Simulation summary

With DFT (LDA), we obtain for ordered InP0.5As0.5 [P-4m2] ((110) plane strained biaxially by -0.8%) a V/N of 25.9 Å3/atom.
With rigid-ion Morse (force field), we obtain for CaZrO3 [R-3] a Voigt–Reuss–Hill shear modulus of 60.93 GPa, a Hill-averaged Young's modulus of 159.9 GPa, a relative total energy (Pm-3m phase taken as zero) of -59.97 meV/atom, an isotropic Poisson ratio (VRH) of 0.312, a polycrystalline P-wave velocity of 7.227 km s⁻¹ and an aggregate shear-wave velocity V_S of 3.774 km s⁻¹. Experiment gives CaZrO3 (Pnma) a Young's modulus of 180 GPa (ceramic).
With DFT-PBEsol, we obtain for Pr2CuO4 [I4/mmm] a DOS within ~0.2 eV of E_F of 1.945 states/eV per atom, a spin polarization ratio near the Fermi energy of 96.41 % and a largest local magnetic moment (spin contribution) of 1.684 μ_B. As measured, it has an ordered moment of 0.4 μB (for Cu, neutron diffraction).
Calculations on LiGaSiO4 [C2/m] (pressurized to 8 GPa) with PET-MAD-S 1.6+D3(BJ) (machine-learned potential) yield a V/N of 8.8 Å3/atom. In the lab, LiGaSiO4 (R3) at ambient pressure shows a volume of 11.64 Å³/atom (diffraction).
With DFT-PBEsol, we obtain for Al5BN3P3 [Cm] (pressurized to 6 GPa) a distance from Al to its farthest first-shell neighbor of 2.281 angstrom and a (V − V_0)/V_0 of -4.646 %.
Calculations on Fe2GeS4 [Fd-3m] with DFT-PBEsol yield a V/N of 15.9 Å3/atom.
Calculations on ZrTaV2N4 [R-3m] with PET-OMAD-S (machine-learned potential) yield a K_0 of 280 GPa.
With DFT-PBEsol, we obtain for YRu2Si2 [I4/mmm] a DOS within ~0.2 eV of E_F of 0.510 states/eV per atom, a polarization-averaged intraband plasma energy of 4.702 eV, an in-plane Drude plasma frequency of 4.194 eV, a c-axis Drude plasma frequency of 5.580 eV, a bulk resistivity × MFP, directional mean of 12.78 10⁻¹⁶ Ω m² and a resistivity–mean free path product in the basal plane of 15.70 10⁻¹⁶ Ω m².
With r²SCAN+rVV10, we obtain for KAlSTe [Pmm2] (pressurized to 3 GPa) a theoretical bandgap energy of 0.27 eV.
With DFT-PBEsol, we obtain for nickeline (NiAs) [P63/mmc] a V/N of 13.9 Å3/atom. As measured, it has a volume of 14.07 Å³/atom (diffraction).
With DFT-PBEsol, we obtain for Fe5Co2Ni3 [P2/m] (-2% uniaxial strain parallel to [010]) a V/N of 10.7 Å3/atom.
Calculations on a nanosheet of ZrSSe (biaxial strain ε_∥ = +3%) with DFT (LDA) yield an average electron effective mass of 0.50 m0.
With DFT-PBE, we obtain for Dy9Co2As4 [P4/mbm] a formation enthalpy of -0.84 eV per atom.
With rev-vdW-DF2, we obtain for AuInClBr [Amm2] (remark: doubtful) a DOS within ~0.2 eV of E_F of 0.101 states/eV per atom.
Calculations on Pb2SnHfO6 [P4mm] with DFT-PBE yield an average electron effective mass of 0.34 m0.
Calculations on BN [P-6m2] with DFT (LDA) yield a K_0 of 147 GPa. Experiment gives BN (cubic, F-43m) a bulk modulus of 369 GPa.